With DFT-r2SCAN, we obtain for HoPd2Si (Pnma) a heat of formation of -1.0 eV/atom. With r2SCAN+rVV10, we obtain for RbAg2CuBr4 (Pmn21) a heat of formation of -0.7 eV/atom. Calculations on alpha-B2O3 (P3121) with DFT-r2SCAN yield a heat of formation of -2.5 eV/atom. As measured, it has a formation enthalpy of -1272.8 kJ/mol (hexagonal, 298 K). With DFT-r2SCAN, we obtain for monoclinic Rb₂KF₆ (No. 6) a heat of formation of -2.0 eV/atom. With r2SCAN+rVV10, we obtain for orthorhombic Rb₂EuBr₅ (No. 62) a heat of formation of -2.0 eV/atom. With DFT-r2SCAN, we obtain for monoclinic Ba₄Au₅Ge₃ (No. 8) a heat of formation of -0.7 eV/atom. Calculations on monoclinic SrPtIn (No. 11) with DFT-r2SCAN yield a heat of formation of -0.9 eV/atom. Calculations on monoclinic KTl₂BSe₃ (No. 11) with r2SCAN+rVV10 yield a heat of formation of -0.6 eV/atom. Calculations on orthorhombic K₄VP₂S₉ (No. 33) with r2SCAN+rVV10 yield a heat of formation of -1.1 eV/atom. Calculations on orthorhombic barium monosilicide (No. 63) with DFT-r2SCAN yield a heat of formation of -0.5 eV/atom. In the lab, it shows a formation enthalpy of -100.2 kJ/mol (powder, Knudsen effusion vapour pressures). Calculations on trigonal Ti₂Ru₄Ga₃ (No. 164) with DFT-r2SCAN yield a heat of formation of -0.6 eV/atom. Calculations on rhombohedral AgAu₄Zn₂Al (No. 166) with DFT-r2SCAN yield a heat of formation of -0.2 eV/atom. Calculations on tetragonal Tl₂CuI₂Cl₂ (No. 139) with r2SCAN+rVV10 yield a heat of formation of -0.8 eV/atom. With DFT-r2SCAN, we obtain for orthorhombic Mo₃Rh₃Pd₂ (No. 71) a heat of formation of -0.1 eV/atom. With DFT-r2SCAN, we obtain for antiperovskite Ce₃InC a heat of formation of -0.5 eV/atom. Calculations on tetragonal Sr₂PtAu (No. 123) with DFT-r2SCAN yield a heat of formation of -0.8 eV/atom. With DFT-r2SCAN, we obtain for Zr2NiPdCu2Al2 (P-4m2) a heat of formation of -0.6 eV/atom. Calculations on Rb(N2)(N3) (Pmmn) with r2SCAN+rVV10 yield a heat of formation of -0.2 eV/atom. Calculations on orthorhombic NiTa₈Se₈ (No. 62) with DFT-r2SCAN yield a heat of formation of -0.8 eV/atom. Calculations on rhombohedral MgIn₃Ga₃ (No. 148) with DFT-r2SCAN yield a heat of formation of 0.0 eV/atom. Calculations on monoclinic CsNa₂TlI₄ (No. 10) with r2SCAN+rVV10 yield a heat of formation of -1.3 eV/atom. With r2SCAN+rVV10, we obtain for rhombohedral Fr₂TlCl₃ (No. 167) a heat of formation of -1.8 eV/atom. Calculations on monoclinic Cs₃TlV₂Cl₉ (No. 12) with r2SCAN+U+rVV10 yield a heat of formation of -1.8 eV/atom. With DFT-r2SCAN, we obtain for monoclinic RbAcSiO₄ (No. 11) a heat of formation of -3.1 eV/atom.